{"compound": "SrCa3Mn8O16", "space_group": "Pm", "method": "HSEsol", "largest site-resolved magnetic moment [Bohr magnetons]": 3.31, "spontaneous magnetization [T]": 0.00, "magnetic energy difference ΔE = E_other − EFM (lowest-energy other order) [meV per magnetic atom]": -61}
{"compound": "K3O", "space_group": "P6_3/mcm", "method": "r2SCAN+rVV10", "ρ [g/cc]": 1.21, "energy relative to competing phases [meV/atom]": 47, "E_coh per atom [eV/atom]": 2.27, "density of states at the Fermi energy [per eV per atom]": 0.39}
{"compound": "SnGeO2F4", "space_group": "P-1", "method": "HSE", "calculated minimum direct band gap [eV]": 4.85, "calculated band gap including spin-orbit coupling [eV]": 4.77}
{"compound": "Zn3TiGe2O9", "space_group": "P-3", "method": "r2SCAN+rVV10", "net magnetic moment μ [Bohr magnetons per atom]": 0.00}
{"compound": "Li3Ca2Rh9As7", "space_group": "P-6", "system": "face: (0 0 1)", "method": "r2SCAN+rVV10", "area fraction of {0001} facets in the Wulff shape [%]": 3}
{"compound": "Mn2AsTe", "space_group": "Pna2_1", "method": "r²SCAN", "largest site-resolved magnetic moment [Bohr magnetons]": 4.17, "spontaneous magnetization [T]": 0.95, "absolute value of the spin polarization at EF [%]": 100, "magnetic energy difference ΔE = E_other − EFM (lowest-energy other order) [meV per magnetic atom]": 18}
{"compound": "Cu16Cd7PdSi8Te8S24", "space_group": "Cm", "method": "r2SCANh", "ρ [g/cc]": 4.86, "energy relative to competing phases [meV/atom]": 65}
{"compound": "TiTa3Si2", "space_group": "F222", "system": "(001) surface", "method": "r²SCAN", "surface energy σ [J/m2]": 2.78}
{"compound": "CsNi2B2", "space_group": "Cmcm", "method": "r²SCAN", "net magnetic moment μ [Bohr magnetons per atom]": 0.00}
{"compound": "anti-K2NiF4-type Ca4Bi2O", "system": "elements: metals", "method": "r²SCAN", "remark": "another defect is cheaper", "formation energy E_f of the most favorable swap defect between two different elements [eV]": 7.08}
{"compound": "TaVC2", "space_group": "R-3m", "method": "r²SCAN", "elastic shear modulus [GPa]": 223, "Young's modulus [GPa]": 533}
{"compound": "Bi15MoAs8S12", "space_group": "P3m1", "method": "r2SCAN+rVV10", "enthalpy of formation [eV/atom]": -0.20}
{"compound": "Li7NbO6", "space_group": "R3", "method": "r²SCAN", "net magnetic moment μ [Bohr magnetons per atom]": 0.00}
{"compound": "hexagonal Ni3N(11-21) slab", "system": "spin polarization neglected", "method": "r²SCAN", "workfunction [eV]": 5.12}
{"compound": "Mo3N4(110) slab", "space_group": "Pm-3m", "method": "GGA-PBEsol", "remark": "perhaps lowered by a distortion", "surface energy σ [J/m2]": 1.17}
{"compound": "CsBa20O20", "space_group": "P1", "method": "r2SCAN+rVV10", "remark": "the magnetic order is undecided", "largest site-resolved magnetic moment [Bohr magnetons]": 0.03, "spontaneous magnetization [T]": 0.01}
{"compound": "InGa14SnO24", "space_group": "P1", "method": "r2SCANh", "enthalpy of formation [eV/atom]": -2.03}
{"compound": "HoTaO4", "space_group": "P2/c", "method": "r²SCAN", "enthalpy of formation [eV/atom]": -3.59}
{"compound": "Cu2TiO3", "space_group": "C2/m", "method": "r2SCAN+U", "calculated VBM–CBM gap [eV]": 2.46}
{"compound": "Y2BiO2(001) slab", "space_group": "I4/mmm", "method": "r²SCAN", "r2SCAN molecular adsorption energy of H2 [eV]": -0.23}
{"compound": "ScGa2Al", "space_group": "P-3m1", "method": "r²SCAN", "enthalpy of formation [eV/atom]": -0.51}
{"compound": "Ba2CO4", "space_group": "Pnma", "method": "DD-r2SCANH with spin-orbit coupling", "calculated VBM–CBM gap [eV]": 7.45}
{"compound": "Er2Pt2O7", "space_group": "Fd-3m", "method": "the study of doping limits (r2SCAN, against HSE06's band edges)", "p-type Fermi-level pinning energy above the valence-band maximum [eV]": -0.75}
{"compound": "KAgSe", "space_group": "P4/nmm", "method": "r2SCAN+rVV10", "cell volume per atom [Å³ per atom]": 25.4, "lab value": "volume = 25.84 Å³/atom (diffraction)"}
{"compound": "LiHf3NiPt2AlSn2", "space_group": "Imm2", "method": "GGA-PBEsol", "net magnetic moment μ [Bohr magnetons per atom]": 0.00}
{"compound": "Ni13Pd4PtIn6N4", "space_group": "Pmm2", "system": "neutral nitrogen vacancy", "method": "r²SCAN", "change in net magnetic moment per vacancy [Bohr magnetons]": 0.00}
{"compound": "RaSmCdPSe2", "space_group": "Cmcm", "method": "r²SCAN", "r2SCAN high-frequency relative permittivity": 7.23}
{"compound": "Co6AlGe", "space_group": "P4/mmm", "method": "r²SCAN", "net magnetic moment μ [Bohr magnetons per atom]": 1.15}
{"compound": "Li2Cr2O7", "space_group": "C2/c", "method": "HSE", "calculated minimum direct band gap [eV]": 3.89}
{"compound": "CsIn2SbSe2", "space_group": "P-4m2", "method": "r2SCAN+rVV10", "enthalpy of formation [eV/atom]": -0.76}
{"compound": "LiFeO2", "space_group": "Cmc2_1", "method": "HSE", "calculated minimum direct band gap [eV]": 3.39, "ρ [g/cc]": 4.29, "energy relative to competing phases [meV/atom]": 46, "lab value": "LiFeO2 (cubic, Fm-3m): density = 4.368 g/cm³ (single crystal)"}
{"compound": "chalcopyrite CdSiAs2", "method": "HSE06 with spin-orbit coupling", "calculated VBM–CBM gap [eV]": 1.58, "lab value": "band gap = 1.55 eV (chalcopyrite, at Γ)"}